DFT results

Q: What does r²SCAN+rVV10 give for NdRhTe (No. 216)?
A: The shear modulus is 45 GPa and the Young's modulus is 117 GPa.

Q: What does r²SCAN+rVV10 give for CuMg2Se6 (P21/c)?
A: The shear modulus is 30 GPa and the Young's modulus is 77 GPa.

Task: estimate the r²SCAN+U result for K₂Mn₃Fe₂O₁₀ (No. 12) (remark: the magnetic order is undecided).
Answer: net magnetic moment 0.06 μB/atom

Q: What does r²SCAN give for YAl3O6 (C2/m)?
A: The volume is 10.9 Å³/atom.

Task: estimate the r²SCANh result for PbSiO3 (Pm-3m).
Answer: volume 10.1 Å³/atom
When PbSiO3 (P2/c) is measured, the volume is 14.79 Å³/atom (diffraction).

Task: estimate the r²SCAN+rVV10 result for AgAlO2 (Pna21).
Answer: density-of-states mass of the electrons 0.39 mₑ, density-of-states mass of the holes 5.21 mₑ, electrons' least distance to the next band, among the states near their edge 3.35 eV, electron mass in the lightest direction 0.34 mₑ, electron mass in the heaviest direction 0.47 mₑ and distance from the electrons' edge to the other spin's 0.00 eV

Q: What does HSE06 give for LaBi₃Te₆ (No. 12)?
A: The calculated least direct gap is 1.74 eV, the density is 6.57 g/cm³ and the energy above competing phases is 49 meV/atom.

Task: estimate the r²SCAN+rVV10 result for Nb₃Sb₂Te₅ (No. 217).
Answer: bulk modulus 102 GPa

Q: What does r²SCAN give for GdTiO₃ (No. 62)?
A: The volume is 11.7 Å³/atom.

Task: estimate the r²SCAN+U result for LiNiCr(PO₄)₂ (No. 31).
Answer: volume 10.0 Å³/atom

Q: What does GGA-PBEsol give for ScAlO3 (Pbcn)?
A: The net magnetic moment is 0.00 μB/atom.

Task: estimate the derived from AMSET without the carriers' screening of phonons (r²SCAN's bands fitted to HSE06's, with spin-orbit coupling), and from the phonons' Boltzmann equation (r²SCAN+rVV10) result for Hg₃ZnS₄ (No. 31).
Answer: peak figure of merit with holes at 600 K for the lattice scaled from 300 K 0.98

Q: What does r²SCAN give for Na₇Ca₂Pd (No. 129)?
A: The width of the clear window above the lowest plasmon is 0.05 eV, the width of the hyperbolic range of photon energy is 0.00 eV, the chroma C* is 6, the lightness L* is 95, the redness a* is -1 and the yellowness b* is 6.

Q: What does GGA-PBEsol give for FeCoNi2 (Cmcm)?
A: The mean spin polarisation of a current that phonons alone scatter is 86 %, the largest spin polarisation along any direction of a current that phonons alone scatter is 89 %, the size of the mean spin polarisation of a current that phonons alone scatter is 86 % and the phonon-limited resistivity at 300 K along the best direction is 2.40 μΩ cm.

Task: estimate the r²SCAN+D4 result for (BF₃)(SeOF₂)(CF₄)₂(1-21) (No. 1).
Answer: surface energy 0.06 J/m2

Task: estimate the GGA-PBEsol result for Tb2MgNi6Al8Si (Cmmm).
Answer: bulk modulus 126 GPa

Q: What does the Bethe-Salpeter equation (on r²SCAN's bands) give for SiO(SO3) (Pnma) (gap: G0W0)?
A: The binding energy of the lowest singlet exciton by the Bethe-Salpeter equation is 2.576 eV, the height of the first bright exciton above the lowest singlet is 80 meV, the separation of the lowest singlet from the first that isn't dark is 80 meV, the total oscillator strength of the first bright exciton is 1.70 per nm³, the best-polarised oscillator strength of the first bright exciton is 5.1 per nm³ and the height of the lowest singlet exciton above the lowest triplet is 1267.2 meV.

Q: What does r²SCAN give for CsSiAsTe (No. 215)?
A: The density is 2.93 g/cm³, the energy above competing phases is 111 meV/atom and the cohesive energy is 3.16 eV/atom.

Task: estimate the r²SCAN result for Y₂S₃ (yttrium sulfide) (No. 71).
Answer: density 3.46 g/cm³ and cohesive energy 5.82 eV/atom
As measured, Y2S3 (P21/m) has a density of 3.82 g/cm³ and a cohesive energy of 5.91 eV per atom (heats of formation).

Q: What does r²SCAN+rVV10 give for Na₃C₄S(0001) (No. 156)?
A: The surface energy is 0.16 J/m2.

Q: What does r²SCAN+D4 give for VGaSi (No. 63)?
A: The shear modulus is 119 GPa and the Young's modulus is 286 GPa.

Q: What does r²SCAN+U give for CeVO₃ (cerium(III) vanadium(III) oxide) (No. 11)?
A: The density is 6.61 g/cm³, the energy above competing phases is -48 meV/atom and the states at Fermi level is 0.72 per eV per atom.
Measurements on CeVO3 (perovskite, Pnma) find a density of 6.69 g/cm³ (from unit-cell volume).

Q: What does r²SCAN give for Zn₃Al (No. 221)?
A: The root-mean-square Fermi velocity is 16.19 10⁵ m/s, the plasma frequency along a is 11.42 eV, the plasma frequency along b is 11.42 eV and the plasma frequency along c is 11.42 eV.

Q: What does r²SCAN give for PbSi₂O₆ (No. 15)?
A: The electronic permittivity by r2SCAN is 3.45.